## ordered Cu<sub>2</sub>ZnSiSe<sub>2.5</sub>S<sub>1.5</sub> (P1, no. 1), +2.25% shear strain between [001] and [100]
HSE06 hybrid DFT results
computed band gap: 2.1 eV

## Cu7Si (Fm-3m), +0.5% uniaxial strain along [110]
r2SCAN meta-GGA results
volume: 12 Å³ per atom

## ScLiSe<sub>2</sub> (R-3m, no. 166)
PET-OMAD-S (machine-learned potential) results
lowest optical phonon at the zone centre (negative if imaginary): 126.2 cm⁻¹
mean lattice thermal conductivity at 300 K: 3.537 W/(m K)
lattice thermal conductivity across the c axis at 300 K: 4.391 W/(m K)
lattice thermal conductivity along the c axis at 300 K: 1.831 W/(m K)
mean lattice thermal conductivity at 300 K with a single isotope of each element: 3.608 W/(m K)

## PuCl<sub>3</sub> (P6<sub>3</sub>/m, no. 176), +4.5% biaxial strain in the (0001) plane
r2SCAN meta-GGA results
volume: 27 Å³ per atom
experiment: unstrained PuCl3 (P63/m): volume 24.99 Å³/atom (diffraction)